Simulation summary

At the GFN1-xTB (tight binding) level, HfSi3C4 (R3m) shows a mean atomic volume of 12.5 Å³ per atom.
According to LDA, Sn2P2Te5 (P-3m1) has a mean atomic volume of 27.2 Å³ per atom.
At the r²SCAN+SOC level, Ru2Pt (P63/mmc) shows a mean atomic volume of 14.1 Å³ per atom.
According to CHGNet 0.3.0 (machine-learned potential), LaCuSnS3 (P21/m) (+2% equibiaxial strain in (001)) has a mean atomic volume of 25.0 Å³ per atom.
According to GGA-PBEsol, chalcopyrite ZnSnP2 (I-42d) (+2% equibiaxial strain in (001)) has a mean atomic volume of 22.7 Å³ per atom.
According to GGA-PBEsol, MgCN2 (R-3m) has a mean atomic volume of 10.9 Å³ per atom.
At the HSE level, In2GaAlP4 (Pm) shows a mean atomic volume of 23.0 Å³ per atom.
According to GGA-PBEsol, MgMnNi4Au2N2 (I4/mmm) (-1% biaxial strain in the (100) plane) (remark: not the ground state) has a mean atomic volume of 11.4 Å³ per atom.
At the TM level, Mg3Ti2 (R-3m) shows a mean atomic volume of 19.6 Å³ per atom.
At the PBEsol+U level, Mg2ZnHgS4 (P-42m) shows a mean atomic volume of 22.0 Å³ per atom.
According to rSCAN, TaRhCo (P63/mmc) (+1.5% biaxial strain in the (0001) plane) has a mean atomic volume of 13.9 Å³ per atom.
At the HSEsol level, ZrPtIn (P-62m) shows a mean atomic volume of 19.0 Å³ per atom.
According to HSE, LuScNb2O8 (I-4m2) has a mean atomic volume of 13.5 Å³ per atom.
According to PET-OMat-S (machine-learned potential), VTiSiC3 (P3m1) (at 6 GPa) has a mean atomic volume of 11.4 Å³ per atom.
At the GGA-PBEsol level, HfCdZn4 (P4/mmm) shows a mean atomic volume of 16.1 Å³ per atom.
According to rev-vdW-DF2, TiSnS4 (P-3m1) (+0.75% equibiaxial strain in (0001)) has a mean atomic volume of 21.3 Å³ per atom.
According to GGA-PBEsol, V2GeO (R3m) has a mean atomic volume of 11.2 Å³ per atom.
According to MS2, MgO2 (Immm) has a mean atomic volume of 9.5 Å³ per atom.
At the GGA-PBEsol level, AuCuGa2O4 (P-6m2) (at 16 GPa) shows a mean atomic volume of 10.5 Å³ per atom.
At the HSE level, Au2SnSb (R-3m) (+0.75% equibiaxial strain in (11-20)) shows a mean atomic volume of 23.2 Å³ per atom.
According to rev-vdW-DF2, Cd6ZnS7 (R3m) has a mean atomic volume of 25.1 Å³ per atom.
According to PBEsol+D3(BJ), SnO2 (Ibam) (at 6 GPa) has a mean atomic volume of 12.5 Å³ per atom. In experiments on SnO2 (P42/mnm) at ambient pressure, the volume is 11.92 Å³/atom (diffraction).
At the r²SCAN+rVV10 level, cubic HgTe (F-43m) shows a mean atomic volume of 34.8 Å³ per atom. In the lab, it shows a volume of 33.85 Å³/atom (diffraction).
At the LDA level, HfZrS4 (P-3m1) (1 + 1 superlattice) shows a mean atomic volume of 20.8 Å³ per atom.